[DFT-PBEsol] chalcopyrite zinc tin phosphide [I-42d, No. 122]: theoretical largest energy gap near the Fermi level = 0.809 eV, theoretical energy separation between the highest filled and lowest empty states = 0.809 eV [expt.: band gap 1.69 eV (295 K, band-to-band photoluminescence)]
[DFT-PBEsol] thortveitite-type yttrium pyrosilicate, point defect Rh_Si, substituted fraction x = 1/6: theoretical energy separation between the highest filled and lowest empty states = 0.622 eV
[SevenNet-0 (machine-learned potential)] hexagonal potassium lithium sulfate, point defect N_O (2-fold site), substituted fraction x = 1/24: ΔE_sub = 4.50 eV
[DFT-PBEsol] YAl [Pm-3m, No. 221], point defect Sr_Y, substituted fraction x = 1/16: ΔE_sub = 1.06 eV
[HSE12] SrMnTeO6 (11-20) [P312, No. 149], t_film = 10.2 Å: net spin moment = 0.33 μB per atom
[DFT-r2SCAN] Pd2Au3CuSn6 (10-10) [P-3m1, No. 164], t_film = 10.9 Å: mean distance to the closest neighbouring atom = 2.693 Å, slab thickness between the outermost nuclei = 9.431 Å, shortest interatomic distance = 2.627 Å
[MACE-MPA-0 (machine-learned potential)] Sc3ZnAl3Si2 [P-62m, No. 189]: C44 = 77.98 GPa, polycrystalline Poisson's ratio ν (Hill average) = 0.251, longitudinal sound velocity v_l (polycrystalline) = 6.902 km/s, polycrystalline transverse sound velocity = 3.978 km/s, Debye temperature derived from elastic moduli = 509.6 K
[DFT (LDA)] Pt2Si3 [P63/mmc, No. 194]: D(E) averaged from about 0.4 eV below to about 0.4 eV above E_F = 0.274 states/eV per atom